crystal & space group & functional & maximum local spin magnetic moment μ$_{spin}$ within a sphere [μ_B] & measured \\
\hline
iron(II) oxide & C2/m & r2SCAN+U & 3.37 & FeO (Fm-3m): ordered moment = 4.03 μB (for Fe, for the composition Fe₀.₉₉O, at 8 K, by neutron diffraction, on a powder) \\
SrY$_{7}$ & Fm$\bar{3}$m & r²SCAN & 0.63 & - \\
RbLuMnSe$_{3}$ & Cmcm & r2SCAN+rVV10 & 4.10 & - \\
MnCoRuZn & F-43m & r²SCAN & 3.18 & - \\
ZrCoPdAl & F-43m & r²SCAN & 1.68 & - \\
Zr$_{3}$Mn & Cmcm & r²SCAN & 3.57 & - \\
K$_{2}$CoBr$_{4}$ & P2$_{1}$/m & r2SCAN+U+rVV10 & 2.59 & - \\
AlB12C2 & Cm & r²SCAN & 0.20 & - \\
Co$_{2}$HfGa & Fm$\bar{3}$m & r²SCAN & 1.21 & - \\
ScFe2Pt9 & P4/mmm & r²SCAN & 3.62 & - \\
TiRuGa & I4mm & r²SCAN & 0.55 & - \\
Li$_{2}$MnSnCl$_{6}$ & R3 & r2SCAN+U & 4.51 & - \\